Computed values

When CaMo2O5 (Pmmn) is calculated with PBEsol, the heat of formation is -2.08 eV atom⁻¹.

When MnReB8 (P2/m) is calculated with SCAN+rVV10, the heat of formation is -0.13 eV atom⁻¹.

We ran GAM on NbFe4Co (F-43m, No. 216) (remark: doubtful) and found that its V/N is 13.1 Å^3/atom.

When TiNiPt2AlGa (Pmm2) (Pmm2 order with 50% unlike pairs) is calculated with r2SCAN, the V/N is 14.2 Å^3/atom.

When V2Pt3 (Immm, No. 71) (at 4.5 GPa) is calculated with r2SCAN, the V/N is 14.1 Å^3/atom.

When Sr3PbSn2O9 (P-3m1, No. 164) is calculated with PBEsol, the V/N is 14.0 Å^3/atom.

When Co5Fe3 (Cmmm) is calculated with PBEsol, the magnetic moment is 2.06 Bohr magnetons per atom.

When rhombohedral KNbO3 (R3m) is calculated with DSH, the calculated band-gap energy is 4.94 eV.

When NbO (Pm-3m) is calculated with PBEsol, the V/N is 12.3 Å^3/atom. Experimentally, NbO (Pm-3m) has a volume of 12.44 Å³/atom (diffraction).

We ran PBEsol on CoPtV2Si4 (Pm) and found that its V/N is 13.0 Å^3/atom.

When SnSeTe (I212121) is calculated with MACE-MPA-0 (machine-learned potential), the V/N is 36.3 Å^3/atom.

When Ca2IrGaO6 (C2/m, No. 12) is calculated with WC (remark: doubtful: it includes the strain energy of another functional's geometry), the heat of formation is -1.99 eV atom⁻¹.

When Mg2FeCu3 (R-3m, No. 166) is calculated with EAM (force field) (remark: not the ground state), the shear modulus (VRH average) is 40.80 GPa, the Young's modulus E in the Hill approximation is 109.0 GPa, the elastic stiffness constant C11 is 169.7 GPa, the elastic stiffness constant C12 is 83.69 GPa, the elastic stiffness constant C13 is 79.05 GPa and the elastic stiffness constant C33 is 170.6 GPa.

When Sr3Cu2O5 (Immm) is calculated with SCAN+rVV10, the electronic density of states near the Fermi level (within about 0.2 eV) is 0.226 states/eV per atom.

We ran MS-PBEl on VCo5Ga6 (Immm, No. 71) and found that its magnetic moment is 0.34 Bohr magnetons per atom.

We ran HSE06+D3(BJ) on C6H8N2O2 (P2_1/c, No. 14) (at 6 GPa) and found that its calculated band-gap energy is 2.92 eV.